Calculated properties

Crystal  Space group  Case  experimental value  Functional  Average volume per atom [Å^3/atom]
SmBi2O4Br  P4/mmm, tetragonal  -  volume = 17.56 Å³/atom (diffraction)  HSEsol  17.1
In3PTe3  Cm, monoclinic  -  -  r²SCAN  33.3
In36RuTe17Se18  Cm, monoclinic  -  -  r2SCAN+rVV10  31.8
U2Tc  Cmmm, orthorhombic  NM calculation  -  r2SCAN+rVV10  18.2
ErNiGa2  Cmcm, orthorhombic  -  -  r²SCAN  16.6
Ca3PdGe3  Cmcm  -  -  r²SCAN  22.5
ThIrGa  P-62m, hexagonal  -  -  r²SCAN  20.6
Fe  Fm-3m, cubic  NM calculation  Fe (Fm-3m): volume = 11.58 Å³/atom (diffraction)  r²SCAN  9.9
LaScTeO6  P-31c, trigonal  -  -  r²SCAN  14.1
Ag3V4O12  P1, triclinic  -  -  r2SCAN+U+rVV10  12.5
AgAu31S16  R-3m, rhombohedral  -  -  B3LYP  26.3
Ti2Mn4Al3  P-3m1  -  -  r²SCAN  14.2